DFT results

CaBi2Se4 (R-3m) was studied in rev-vdW-DF2, where its cell volume per atom equals 28 Å^3/atom. SrErAl$_3$SiO$_3$N$_4$ (No. 186) was studied in r2SCANh, where its cell volume per atom equals 12 Å^3/atom. Within r2SCAN+U, MnV(P$_2$O$_7$)$_2$ (No. 1) is found to have a cell volume per atom of 13 Å^3/atom. BaYCuTe$_3$ (No. 63) was studied in r2SCAN+rVV10, where its cell volume per atom equals 31 Å^3/atom. Experiment gives it a volume of 30.44 Å³/atom (diffraction). Mg$_2$GeSiN$_4$ (No. 121) was studied in DFT-r2SCAN, where its cell volume per atom equals 11 Å^3/atom. Within DFT-r2SCAN, monoclinic Nb$_6$C$_5$ is found to have a cell volume per atom of 12 Å^3/atom. In experiments on Nb6C5 (C2/m), the volume is 12.00 Å³/atom (diffraction). K$_2$GeAs$_2$ (No. 72) was studied in r2SCAN+rVV10, where its cell volume per atom equals 30 Å^3/atom. Experiment gives it a volume of 30.58 Å³/atom (diffraction). Within HSEsol, Cd$_2$Nb$_2$O$_7$ (No. 227) is found to have a cell volume per atom of 12 Å^3/atom. In experiments on it, the volume is 12.67 Å³/atom (diffraction).